First-principles data

WC run on BaLa3Pd (Pm-3m) finished: volume per atom = 38.9 Å^3/atom
r2SCAN meta-GGA run on orthorhombic Bi₄O₄TeS (Cmmm) finished: volume per atom = 19.1 Å^3/atom
rVV10 run on monoclinic CuC₄N₂H₄Cl₂ (C2/m), at 1.5 GPa finished: volume per atom = 10.9 Å^3/atom [measured: CuC4N2H4Cl2 (C2/m) at ambient pressure: volume = 11.66 Å³/atom (293 K, diffraction)]
r2SCAN meta-GGA run on monoclinic La₂B₂O₄SeS (Cm) finished: volume per atom = 22.1 Å^3/atom
rVV10 run on Bi3SbTe4S2 (Pm) finished: volume per atom = 32.4 Å^3/atom
DFT (PBEsol) run on tetragonal CoNiZr₄ (I422) finished: volume per atom = 17.6 Å^3/atom
r2SCAN meta-GGA run on monoclinic Ta₂Ba₂O₇ (C2/m) finished: volume per atom = 19.9 Å^3/atom
revTPSS run on RbK2TeH (P4/mmm) finished: volume per atom = 32.7 Å^3/atom
r2SCAN+rVV10 run on cubic GaRh₂Mn (Fm3̄m), -0.75% [001] uniaxial strain finished: volume per atom = 13.5 Å^3/atom
rigid-ion Morse (force field) run on Ba7SrO8 (P-6m2) finished: volume per atom = 20.4 Å^3/atom
r2SCAN meta-GGA run on tetragonal Ga₂ZnAuBa (I4̄m2) finished: volume per atom = 22.5 Å^3/atom
DFT-LDA run on chalcopyrite InCuS₂ (I4̄2d) finished: volume per atom = 20.1 Å^3/atom [measured: volume = 21.20 Å³/atom (diffraction)]
r2SCAN meta-GGA run on La3Bi6SbAs2 (C2/m), -0.5% biaxial strain in the (010) plane finished: volume per atom = 29.0 Å^3/atom
r2SCANh run on tetragonal BiKFr₂H₂F₄ (I4/mmm) finished: volume per atom = 22.4 Å^3/atom
HSE06 hybrid DFT run on tetragonal Ga₃La₂Ca (P4/mmm) finished: volume per atom = 26.1 Å^3/atom
DFT (PBEsol) run on CaZrP (P4/nmm) finished: volume per atom = 21.4 Å^3/atom
r2SCAN+D3(BJ) run on 2H-WS₂ (P6₃/mmc), +2.25% [112̄0] uniaxial strain finished: volume per atom = 18.2 Å^3/atom [measured: unstrained WS2 (P63/mmc): volume = 17.68 Å³/atom (diffraction)]
optPBE-vdW run on tetragonal ZrTaN (P4/nmm) finished: volume per atom = 15.0 Å^3/atom
r2SCAN meta-GGA run on In2Al5P7 (I-4m2) finished: volume per atom = 21.9 Å^3/atom
HSE06 hybrid DFT run on tetragonal ordered FrNaTe₀.₇₅Se₀.₂₅ (I4mm), +2% [110] uniaxial strain finished: volume per atom = 40.6 Å^3/atom
r2SCAN meta-GGA run on YIn4As5 (I-4m2) finished: volume per atom = 29.6 Å^3/atom
r2SCAN+D3(BJ)-ATM run on rhombohedral TiLi₂Cl₆ (R3̄) finished: volume per atom = 21.1 Å^3/atom
DFT (PBEsol) run on Li2ZrO3 (Cmmm) finished: volume per atom = 10.6 Å^3/atom
DFT (PBEsol) run on tetragonal GaCs₄I₅ (I4) finished: volume per atom = 51.4 Å^3/atom
HISS run on La2Br4ICl (Amm2) finished: volume per atom = 35.5 Å^3/atom
MACE-MPA-0 (machine-learned potential) run on rhombohedral ordered Ti₀.₅Hf₀.₅C (R3̄m) finished: volume per atom = 11.5 Å^3/atom
rVV10 run on CdAlCl4 (P-1) finished: volume per atom = 27.0 Å^3/atom
AM05 run on NiCoO2 (R-3m) finished: volume per atom = 9.3 Å^3/atom
r2SCAN meta-GGA run on orthorhombic ordered Hg₀.₈Cd₀.₂Se₀.₄Te₀.₆ (Imm2), (010) in-plane biaxial strain of -0.5% finished: volume per atom = 32.8 Å^3/atom
HSE06 hybrid DFT run on monoclinic Ga₆P₃SbAs₂ (Cm) finished: volume per atom = 22.5 Å^3/atom
PET-OMAD-S (machine-learned potential) run on CaLiBi (I4/mmm) finished: volume per atom = 26.8 Å^3/atom
OFR2 run on tetragonal Al₂CuCo₃ (P4mm), (001) in-plane biaxial strain of +1.5% finished: volume per atom = 11.5 Å^3/atom